Computed values

* TiCr2 in Fd-3m, no. 227, under biaxial strain of +3% in the (001) plane: MACE-MPA-0 (machine-learned potential) volume 13.7 Å³ per atom [lab value: unstrained TiCr2 (P63/mmc): volume = 14.05 Å³/atom (diffraction)]
* calcium peroxide (CaO2) in Cmcm, no. 63: HISS volume 14.1 Å³ per atom
* Ga3B2As5 in I-4m2, no. 119: BLYP volume 20.5 Å³ per atom
* Pb4CdS3Se2 in R3m, no. 160: DFT-HSE06 volume 26.3 Å³ per atom
* HfCo2ZnGe2 in P-3m1, no. 164: DFT-PBEsol volume 13.8 Å³ per atom
* xenon dibromide (XeBr2) in I4/mmm, no. 139: r²SCAN+D3(BJ) volume 47.0 Å³ per atom
* Pb5SeTe4 in R-3m, no. 166: DFT-PBEsol volume 32.3 Å³ per atom
* V2IrC in R3m, no. 160: DFT-HSE06 volume 11.2 Å³ per atom
* L12 Cu3Al: LAK volume 12.7 Å³ per atom
* TiSiC2 in P6_3mc, no. 186: DFT-r2SCAN volume 11.7 Å³ per atom
* SrCa4CdSe6 in C2/m, no. 12, under biaxial strain of -3.6% in the (010) plane: mBEEF volume 25.9 Å³ per atom
* InLiSn in F-43m, no. 216: PET-OMat-S (machine-learned potential) volume 23.4 Å³ per atom [lab value: volume = 24.80 Å³/atom (diffraction)]
* alpha-rubidium azide: DFT-r2SCAN volume 18.6 Å³ per atom
* AlYPd2 in P4/mmm, no. 123: HSEsol volume 17.2 Å³ per atom
* RbCsSc2Se4 in P-6m2, no. 187: r²SCAN+D3(BJ)+SOC volume 27.8 Å³ per atom
* CH4 in I-43m: SevenNet-0+D3(BJ) (machine-learned potential) volume 8.2 Å³ per atom
* CsLiGeF6 in P312, no. 149: DFT-PBEsol volume 16.8 Å³ per atom
* BaAuSi in P6_3/mmc, no. 194: DFT-r2SCAN volume 27.2 Å³ per atom
* magnesium metasilicate (MgSiO3) in R32, no. 155: DFT (LDA) volume 8.5 Å³ per atom [lab value: MgSiO3 (Pbca): volume = 10.40 Å³/atom (diffraction)]
* LaYRh2 in Pm: DFT-r2SCAN volume 22.3 Å³ per atom
* In5As2Sb3 in I-4m2: DFT-PBEsol volume 32.0 Å³ per atom
* MnP-type vanadium monosulfide: DFT-PBEsol volume 13.0 Å³ per atom [lab value: volume = 14.11 Å³/atom (diffraction)]
* C40 vanadium disilicide in P6_222, no. 180: SCAN volume 12.5 Å³ per atom [lab value: volume = 12.82 Å³/atom (diffraction)]
* CuAu-type NbIr, uniaxial strain ε = -0.5% along [100]: DFT-PBEsol volume 15.5 Å³ per atom [lab value: unstrained NbIr (P4/mmm): volume = 15.65 Å³/atom (diffraction)]